DFT results

crystal, space group, system, functional, remark, result, measured
orthorhombic K4As3, "Cmcm, No. 63", -, GGA-PBEsol, -, average volume per atom 32 Å³/atom, -
CsLi3S2, P-3m1, -, r²SCAN, -, density 1.851 g cm⁻³; mean nearest-neighbour (NN) spacing 2.497 Å; cell parameter a 5.886 Å; c lattice constant 6.512 Å; mean bond length between the Li site and its 2 nearest neighbours 2.225 Å, -
cubic LiPdGa2, "Fm-3m, No. 225", -, SCAN, -, D(E) averaged from about 0.4 eV below to about 0.4 eV above E_F 0.219 states/eV per atom, -
rhombohedral Bi3SbTe6, "R3m, No. 160", -0.8% biaxial strain parallel to (0001), PBE+D3(BJ), -, lattice strain Δd/d_0 of the (0001) planes 0.870 %, -
tetragonal KNbO3, -, -1.6% biaxial strain parallel to (001), GW (G₀W₀@LDA), -, computed lowest direct band-gap energy E_dir 4.158 eV, -
monoclinic Li2NiZrO4, "C2/m, No. 12", -, GGA-PBE, -, average volume per atom 10 Å³/atom, -
cubic CuGaCr4S8, "F-43m, No. 216", -, HSE, -, largest on-site spin moment 3.057 μB, "ordered moment = 2.47 μB (for Cr, 2 K, powder neutron diffraction)"
cubic Mn, "Fm-3m, No. 225", -, revPBE, doubtful, D(E) averaged from about 0.2 eV below to about 0.2 eV above E_F 1.496 states/eV per atom; avg. Fermi velocity v_F 3.955 10⁵ m/s, -